ScAu2 [I4/mmm] by DFT-PBE → theoretical energy gap 0.00 eV
SnGeSe2 [Cm] by B3LYP → theoretical energy gap 1.15 eV
YLuNi2Sb2 [P-4m2] by DFT-HSE06 → theoretical energy gap 0.43 eV
3R-WS$_{2}$ [R3m], two-dimensional structure, 1L by HSE03 → theoretical energy gap 2.28 eV [measured: WS2 (R3m): optical gap = 2.0 eV (nanostructure, 1 layer, 295 K, photoluminescence)]
ordered Mg$_{0.5}$Zn$_{0.5}$Se, (11$\bar{2}$0)-oriented film, approximately 8 Å thick, {110} in cubic notation, with oxygen replacing the outermost selenium by DFT-HSE06 → theoretical energy gap 2.74 eV
ZnTe(110) slab, slab thickness = 12.9 Å by DFT-HSE06 → theoretical energy gap 2.63 eV [measured: bulk ZnTe (sphalerite, F-43m): band gap = 2.25 eV (at Γ)]
ordered In$_{0.2}$Al$_{0.3}$Ga$_{0.5}$N [Pm] by mBJ → theoretical energy gap 2.39 eV
ordered Sc$_{0.25}$Al$_{0.75}$N [Cm] by DFT-PBEsol → theoretical energy gap 3.62 eV
tetragonal ZrO$_{2}$(100) slab, slab thickness = 9.0 Å by HSE06@PBE → theoretical energy gap 4.88 eV [measured: bulk ZrO2 (tetragonal, P42/nmc): band gap = 5.8 eV]
Sc5AlN6 [C2/m], (100) surface, 13.4 Å film by DFT (LDA) (remark: doubtful: the gap is so narrow that the bands may be crossed or inverted) → theoretical energy gap 0.04 eV
ordered Sc$_{0.5}$Al$_{0.5}$N(110) slab [P4/mmm], slab thickness = 6.5 Å by DFT-PBE → theoretical energy gap 1.19 eV
Na3Bi [Fm-3m] by rev-vdW-DF2 → theoretical energy gap 0.00 eV [measured: Na3Bi (6-layer polytype, P63/mmc): band gap = 0.07 eV (film, 4 layers, 4.5 K, scanning tunnelling spectroscopy)]